DFT results

PET-OMAD-S (machine-learned potential) predicts that trigonal MgMoN₂ in P3m1, #156 (P3m1 order with 25% unlike pairs) has a compression modulus of 228 GPa.

DFT (LDA) gives SiSe2 in I-42d a compression modulus of 27 GPa.

DFT-PBEsol predicts that ZnSc2GeN4 in I-42m (on the lattice of ZnIn2GeN4) has a compression modulus of 132 GPa.

DFT-PBEsol predicts that ScAuSn in P-6m2 has a compression modulus of 103 GPa.

SevenNet-0 (machine-learned potential) gives trigonal F₆NaRbRu in P312, #149 a compression modulus of 22 GPa.

DFT-PBEsol predicts that tetragonal F₂I₂Rb₂Sr in I4/mmm, #139 (on the lattice of Rb2CaF2I2) has a compression modulus of 30 GPa.

DFT-HSE06 predicts that tetragonal AgScSe₂ in P4₂/m, #84 has a compression modulus of 8 GPa.

PET-OMAD-S (machine-learned potential) gives tetragonal Ba₄Ge in I4/m, #87 a compression modulus of 11 GPa.

DFT-PBEsol predicts that EuAgAl3 in I4mm has a compression modulus of 72 GPa.

DFT-r2SCAN predicts that FeHf2Si2 in Immm has a compression modulus of 184 GPa.

PET-MAD-S 1.6+D3(BJ) (machine-learned potential) gives trigonal Se₂SnZn in P3m1, #156 a compression modulus of 28 GPa.

MACE-MPA-0 (machine-learned potential) gives Ag2CuPS4 in Aem2 a compression modulus of 56 GPa.

r²SCAN+D3(BJ) gives orthorhombic carbon dioxide in Cmce, #64 (at 0.5 GPa) a compression modulus of 13 GPa. Measurements on CO2 (I, Pa-3) find a bulk modulus of 6 GPa (high-pressure phase, zero-pressure value).

MACE-MPA-0 (machine-learned potential) predicts that 3C-metallic silver has a compression modulus of 82 GPa. In the lab, Ag (Fm-3m) shows a bulk modulus of 100 GPa (approximate value).

PET-OMAD-S (machine-learned potential) predicts that monoclinic CHfSiTi in Pm, #6 has a compression modulus of 162 GPa.

SevenNet-0 (machine-learned potential) predicts that Sc2NbSbO8 in Cmmm has a compression modulus of 173 GPa.

SevenNet-l3i5 (machine-learned potential) predicts that trigonal GePbSi in P-3m1, #164 has a compression modulus of 49 GPa.

DFT-r2SCAN predicts that trigonal As₂CdCuLa in P3m1, #156 has a compression modulus of 61 GPa.

DFT-r2SCAN predicts that orthorhombic BC₃Os₂ in Fmm2, #42 has a compression modulus of 251 GPa.

DFT-PBEsol predicts that Nb2MoSiGe5 in C2 has a compression modulus of 170 GPa.

DFT-PBEsol predicts that TiTaGe2Si2 in F222 has a compression modulus of 160 GPa.

DFT-PBEsol predicts that cubic InNiSe₈Ti₄ in F-43m, #216 (on the lattice of InCr4NiSe8) has a compression modulus of 103 GPa.

DFT-PBEsol gives TiCo4Cu in F-43m a compression modulus of 201 GPa.

rev-vdW-DF2 predicts that hexagonal mercury monoxide has a compression modulus of 37 GPa. As measured, HgO (Pnma) has a bulk modulus of 44 GPa (powder, high-pressure X-ray diffraction).